{"formula": "FrKAg2Te2", "sg": "P-3m1, no. 164", "xc": "MS-B86bl", "mean atomic volume [Å3/atom]": 36.7}
{"formula": "AlInB4", "sg": "Pmmm", "case": "1 + 1 superlattice", "xc": "DFT (r2SCAN)", "mean atomic volume [Å3/atom]": 10.1}
{"formula": "Cr3Ge", "sg": "Pm-3n, no. 223", "xc": "DFT (r2SCAN)", "mean atomic volume [Å3/atom]": 11.7}
{"formula": "Ti2SnP", "sg": "P6_3/mmc, no. 194", "xc": "DFT (r2SCAN)", "mean atomic volume [Å3/atom]": 18.0}
{"formula": "Fe2PtPdSiGe", "sg": "P4mm, no. 99", "case": "periodic 2/2 multilayer", "xc": "DFT (PBEsol)", "mean atomic volume [Å3/atom]": 13.2}
{"formula": "Ga4TeSeS2", "sg": "P3m1", "case": "3 + 3 superlattice", "xc": "HSE06+D3", "mean atomic volume [Å3/atom]": 24.9}
{"formula": "B19 MoPt", "xc": "hybrid DFT (HSE06)", "mean atomic volume [Å3/atom]": 14.9}
{"formula": "Zr2CN", "sg": "P4/mmm, no. 123", "case": "periodic 1/1 multilayer", "xc": "MS2", "mean atomic volume [Å3/atom]": 12.4}
{"formula": "CaFe2Ni3", "sg": "P6/mmm, no. 191", "xc": "SevenNet-0 (machine-learned potential)", "mean atomic volume [Å3/atom]": 14.4}
{"formula": "IrCoGe", "sg": "P4/nmm, no. 129", "xc": "DFT (PBEsol)", "mean atomic volume [Å3/atom]": 13.1}
{"formula": "Nb2Se3", "sg": "P2_1/m, no. 11", "xc": "GFN1-xTB (tight binding)", "mean atomic volume [Å3/atom]": 18.1, "expt.": "volume = 20.02 Å³/atom (diffraction)"}
{"formula": "TiCr2", "sg": "Fd-3m, no. 227", "xc": "r²SCAN+rVV10", "mean atomic volume [Å3/atom]": 13.1, "expt.": "TiCr2 (P63/mmc): volume = 14.05 Å³/atom (diffraction)"}
{"formula": "HfZrAl", "sg": "C2/m, no. 12", "case": "periodic 2/2 multilayer", "xc": "DFT (r2SCAN)", "mean atomic volume [Å3/atom]": 20.3}
{"formula": "BaAg2ZnGe", "sg": "Imm2, no. 44", "xc": "DFT (r2SCAN)", "mean atomic volume [Å3/atom]": 23.2}
{"formula": "Hg2BiSbAs2", "sg": "Pm", "case": "1 + 1 superlattice", "xc": "DFT (PBEsol)", "mean atomic volume [Å3/atom]": 26.8}
{"formula": "Y2Fe2In", "sg": "Cmmm, no. 65", "xc": "PET-OMat-S (machine-learned potential)", "mean atomic volume [Å3/atom]": 21.0}
{"formula": "CoPdNi2", "sg": "R-3m, no. 166", "xc": "hybrid DFT (HSE06)", "remark": "doubtful: the cell isn't fully relaxed", "mean atomic volume [Å3/atom]": 12.5}
{"formula": "CaCdO2", "sg": "P4/mmm, no. 123", "case": "periodic 1/1 multilayer", "xc": "PBEsol+D3(BJ)", "mean atomic volume [Å3/atom]": 12.9}
{"formula": "TiN", "sg": "P-62m", "xc": "DFT (PBEsol)", "mean atomic volume [Å3/atom]": 10.3, "expt.": "TiN (Fm-3m): volume = 9.49 Å³/atom (diffraction)"}
{"formula": "MnFe2", "sg": "Fmmm, no. 69", "xc": "MEAM (force field)", "mean atomic volume [Å3/atom]": 11.9}
{"formula": "CsKV2N4", "sg": "F-43m, no. 216", "xc": "hybrid DFT (HSE06)", "mean atomic volume [Å3/atom]": 17.4}
{"formula": "YBiIn2O6", "sg": "P-3m1, no. 164", "case": "periodic 1/1 multilayer", "xc": "DFT (r2SCAN)", "mean atomic volume [Å3/atom]": 14.7}
{"formula": "TaNbCr3Co", "sg": "P2/c, no. 13", "case": "periodic 2/2 multilayer", "xc": "DFT (PBEsol)", "mean atomic volume [Å3/atom]": 13.1}
{"formula": "AgCu", "sg": "R-3m", "xc": "DFT (r2SCAN)", "mean atomic volume [Å3/atom]": 14.6}
{"formula": "inverse perovskite Sr3SnO", "xc": "HISS", "mean atomic volume [Å3/atom]": 27.0}
{"formula": "K2Rh2SeS3", "sg": "Cm, no. 8", "xc": "PET-OMAD-S+D3(BJ) (machine-learned potential)", "mean atomic volume [Å3/atom]": 19.6}
{"formula": "TiNb", "sg": "P-6m2", "case": "1 + 1 superlattice", "xc": "r²SCAN+rVV10", "mean atomic volume [Å3/atom]": 17.7}
{"formula": "InSeH", "sg": "Pm", "xc": "rev-vdW-DF2", "mean atomic volume [Å3/atom]": 25.3}
{"formula": "Rb2Zn2AsP", "sg": "P-6m2, no. 187", "case": "periodic 1/1 multilayer", "xc": "DFT (r2SCAN)", "mean atomic volume [Å3/atom]": 27.1}
{"formula": "CuPtAl3", "sg": "P2/m", "case": "1 + 1 superlattice", "xc": "DFT (r2SCAN)", "mean atomic volume [Å3/atom]": 15.4}
{"formula": "Mo2CoNi", "sg": "Pmm2, no. 25", "xc": "DFT (PBEsol)", "mean atomic volume [Å3/atom]": 12.6}
{"formula": "VCrN", "sg": "P31m", "case": "1 + 1 superlattice", "xc": "hybrid DFT (HSE06)", "mean atomic volume [Å3/atom]": 9.7}